When a (11-20)-oriented surface of Ni2CoSi6 [P-3m1, no. 164] (7.6 Å film) is calculated with WC, the computed band-gap energy is 0.00 eV.

We ran DFT (PBE) on AlPO4 [I-4, no. 82] and found that its computed band-gap energy is 6.04 eV. Experiment gives AlPO4 (phase not stated) an optical gap of 8.1 eV.

We ran HSE06 hybrid DFT on a (11-20) film of Ga2PSb (about 8 Å thick ({110} on the underlying cubic axes), with As for the outermost Sb) and found that its computed band-gap energy is 1.59 eV.

When K2BrCl [P4/mmm, no. 123] is calculated with PBE0, the computed band-gap energy is 6.46 eV.

When AlKTe2 [I4/mcm, no. 140] is calculated with DFT (PBE), the computed band-gap energy is 1.68 eV.

We ran PBE+D3(BJ) on a (1 0 0)-oriented surface of RbGeCl3 [P21/m, no. 11] (10.9 Å film) and found that its computed band-gap energy is 3.81 eV. Experimentally, bulk RbGeCl3 (P21/m) has an optical gap of 3.9 eV (powder, UV-visible absorption edge).

When a (11-20)-oriented surface of Al2GaPAs2 [P3m1, no. 156] (4.0 Å film) is calculated with HSE06@PBE, the computed band-gap energy is 2.60 eV.

We ran PBE+D3 on a two-dimensional structure of AlOCl [Pmmn, no. 59] (2 layers) and found that its computed band-gap energy is 5.73 eV.

We ran r2SCAN+D3(BJ) on a sheet of beta-GaS [P63/mmc] (1 layer) and found that its computed band-gap energy is 2.84 eV. As measured, GaS (2H hexagonal, P63/mmc) has a band gap of 2.7 eV (few layers, 5 layers, spectroscopic imaging ellipsometry).

We ran PBE0+D3(BJ) on a slab model of the (100) surface of Ti2CaSrO6 (about 8 Å thick, with S for the outermost O) and found that its computed band-gap energy is 3.13 eV.

When GaInAs2 [Amm2, no. 38] is calculated with PBE0+D3(BJ), the computed band-gap energy is 1.28 eV. In the lab, Ga0.5In0.5As (alloy) shows a band gap of 0.8 eV (polycrystal, 100 K, direct, n = 5e16 to 2.5e18 cm-3, photoconductivity).

We ran HSE06@PBE on a slab model of the (10-11) surface of NbLiO3 (about 9 Å thick) and found that its computed band-gap energy is 5.53 eV.

We ran DFT-LDA on a (1 0 0)-oriented surface of CrB-type CaSi [Cmcm, no. 63] (6.7 Å film) and found that its computed band-gap energy is 0.00 eV.

We ran PBE+SOC on a (0001)-oriented surface of TiGe [P63/mmc, no. 194] (15.2 Å film) and found that its computed band-gap energy is 0.00 eV.

We ran HSE06+D3(BJ) on InSc3YN5 [I4mm, no. 107] and found that its computed band-gap energy is 1.18 eV.

We ran revPBE on a (1 1 0)-oriented surface of CoFeO2 [P4/mmm, no. 123] (4.2 Å film) (remark: not the ground state) and found that its computed band-gap energy is 0.00 eV.

When Sc2Se2Te [R-3m, no. 166] is calculated with HSE06 hybrid DFT, the computed band-gap energy is 1.80 eV.

We ran PBE0@PBE on Ga2TeSe [P3m1, no. 156] and found that its computed band-gap energy is 1.36 eV. Experiment gives GaTe0.5Se0.5 (alloy, monoclinic, C2/m) a band gap of 1.8 eV (nanostructure, photoluminescence).

When a two-dimensional structure of PtSnSe4 is calculated with HSE06 hybrid DFT, the computed band-gap energy is 1.56 eV.

When Sn5Sb [Cm, no. 8] is calculated with rev-vdW-DF2, the computed band-gap energy is 0.00 eV.

We ran HSE06@PBE on a two-dimensional structure of InSe [R3m, no. 160] (2 layers) and found that its computed band-gap energy is 1.68 eV. In experiments on InSe (R3m), the band gap is 1.62 eV (nanostructure, 4 layers, 300 K, Photoluminescence).

When the (11-20) surface of Ta2CAl [R-3m] (4.6 Å film) is calculated with MS2, the computed band-gap energy is 0.00 eV. In experiments on bulk Ta2CAl (211 MAX phase, P63/mmc), the band gap is 0 eV (a metal, no gap).

When Al2GaN2As [P21, no. 4] is calculated with PBE+D3(BJ), the computed band-gap energy is 1.99 eV.

We ran HSE06@PBE on cubic double perovskite WMgBa2O6 and found that its computed band-gap energy is 4.62 eV.